Calculated properties

At the rigid-ion Morse (force field) level, BaCaTi2O6 (space group P4/mmm) (+1% biaxial strain in the (001) plane) shows a V/N of 12 Å^3/atom. According to rSCAN, CoPd (space group No. 166) (remark: doubtful: it includes the strain energy of another functional's geometry) has an E − E(P-6m2) of 6.61 meV atom⁻¹. According to PBE, Al4AsPSb2 (space group No. 6) has a harmonic mean of the directional hole effective masses of 0.327 m0, a Voigt–Reuss–Hill shear modulus of 34.95 GPa, a Young's modulus (Voigt–Reuss–Hill average) of 87.76 GPa, a Poisson's ratio (Hill) of 0.255 and an empirically estimated Vickers hardness of 5.278 GPa. According to PBEsol+D3(BJ), antifluorite Rb2Se (space group Fm-3m) (+1.6% biaxial strain in the (110) plane) has an average high-frequency dielectric constant of 3.382 and a static refractive index n(0) averaged over directions of 1.839. According to PET-OMAD-S (machine-learned potential), YScAuGa (space group No. 111) has a highest Γ-point phonon frequency of the simulation cell of 219.1 cm^-1 and a total energy with respect to the F-43m-ordered phase of -1.735 meV atom⁻¹. At the r2SCAN level, W2CSi (space group No. 187) shows a V/N of 13 Å^3/atom. At the PBEsol level, Ru2Rh3Co3 (space group No. 156) shows a density of states N(E) averaged over approximately EF ± 0.2 eV of 1.244 states/eV per atom, a DOS spin polarization near EF of -21.21 % and a largest local spin magnetic moment μ_spin of 1.806 μB. At the RPBE level, PtCuAl4 (space group I422) shows a V/N of 16 Å^3/atom. According to r2SCAN, CsLi3S2 (space group No. 164) has a harmonic mean of the directional hole effective masses of 2.524 m0. According to PBE, Mg4CdZnO6 (space group No. 164) has an average electron effective mass of 0.31 m0. According to PBEsol, WSiGe (space group P3212) (+0.75% uniaxial strain along [0001]) has an E_strained − E_unstrained of 0.733 meV atom⁻¹ and a uniaxial stress (+ tensile, − compressive) of 2.231 GPa. According to PBE, h-WO3 (space group No. 191) (+1% uniaxial deformation along [11-20]) has an E_strained − E_unstrained of 1.516 meV atom⁻¹ and a uniaxial stress (+ tensile, − compressive) of 3.431 GPa. According to PBEsol, Mn2OTe (space group No. 166) has a density of 6.991 g/cm^3, an average nearest-neighbour interatomic distance of 2.359 Å, a unit-cell parameter a of 3.480 Å, a lattice constant c of 17.22 Å and an O-site bond length averaged over the 6 nearest neighbours of 2.214 Å. According to r2SCAN, HfZrN2 (space group No. 123) has a lowest zone-center optical phonon frequency (negative if imaginary) of 175.6 cm^-1. At the BLYP level, wurtzite AlP (+2% uniaxial deformation along [1-100]) (remark: without LO-TO splitting) shows a highest optical phonon frequency at Γ of 407 cm^-1. According to LDA, WReTe4 (space group P-6m2) (remark: doubtful: it includes the strain energy of another functional's geometry) has a formation energy per atom of 0.1 eV/atom. At the PBE level, YScInN3 (space group No. 156) (-1.5% (0001) biaxial strain) shows a lowest zone-center optical phonon frequency (negative if imaginary) of 100.7 cm^-1 and an average high-frequency dielectric constant of 9.296. At the PBEsol level, rutile-type TaO2 (at a pressure of 6 GPa) shows a V/N of 11 Å^3/atom. In experiments on TaO2 (I41/a) at ambient pressure, the volume is 11.31 Å³/atom (diffraction). According to r2SCAN, PbSi3C2Ge2 (space group No. 156) (at a pressure of 4 GPa) (remark: doubtful: the k-mesh, or the interpolation on it, may be too coarse) has a density of states N(E) averaged over approximately EF ± 0.2 eV of 0.159 states/eV per atom. At the rev-vdW-DF2 level, SbBN2 (space group P-6m2) (on the lattice of AlBN2) shows a density of states N(E) averaged over approximately EF ± 0.2 eV of 0.470 states/eV per atom and a mean Fermi speed of 4.082 10⁵ m/s. At the SCAN level, CsCl-type NiSi shows a density of states N(E) averaged over approximately EF ± 0.2 eV of 0.243 states/eV per atom and a mean Fermi speed of 7.283 10⁵ m/s. According to PBE+U, Ba3SrMn4F16 (space group No. 8) has a unit-cell parameter a of 19.49 Å, a unit-cell parameter b of 4.238 Å, a lattice constant c of 11.96 Å and a lattice parameter β (conventional cell) of 127.3 deg. At the PET-OMat-S (machine-learned potential) level, Hf3Nb3C2N4 (space group No. 8) shows a lowest zone-center optical phonon frequency (negative if imaginary) of 77.91 cm^-1. At the PBE level, a sheet of GeSSe (uniaxial strain of -2.4% in the sheet plane, transverse to the shortest primitive vector) (remark: without LO-TO splitting) shows a highest optical phonon frequency at Γ of 358 cm^-1. At the WC level, WMo3Ru4 (space group No. 187) shows a density of states N(E) averaged over approximately EF ± 0.2 eV of 0.909 states/eV per atom. According to EAM (force field), TiWNi3Al3 (space group No. 160) has a c11 of 151.9 GPa, a c12 of 89.88 GPa, a c13 of 63.16 GPa, a c33 of 191.2 GPa and a c44 of 8.19 GPa. According to PBEsol, SnSi4C5 (space group No. 156) (+3% uniaxial deformation along [11-20]) has an average electron effective mass of 0.45 m0. According to LDA, GeReSe4 (space group No. 156) (at a pressure of 0.5 GPa) has a density of states N(E) averaged over approximately EF ± 0.2 eV of 0.677 states/eV per atom, a DOS spin polarization near EF of 42.56 % and a largest local spin magnetic moment μ_spin of 0.564 μB. According to PET-OMat-S (machine-learned potential), NiIn3 (space group No. 221) has a formation energy per atom of 0.2 eV/atom. According to PBEsol, GeSiO4 (space group Cmmm) (at 1.5 GPa) has a V/N of 9 Å^3/atom. According to RPBE, LaMnSi2 (space group No. 63) (+3.6% biaxial strain in (100), no Poisson relaxation) has a density of states N(E) averaged over approximately EF ± 0.2 eV of 0.430 states/eV per atom, a DOS spin polarization near EF of -10.67 % and a largest local spin magnetic moment μ_spin of 2.040 μB. Experiment gives unstrained LaMnSi2 (Cmcm) an ordered moment of 2.07 μB (for Mn, 2 K, neutron powder diffraction). According to PW91, delta-AuSn has a lowest zone-center optical phonon frequency (negative if imaginary) of 57.49 cm^-1.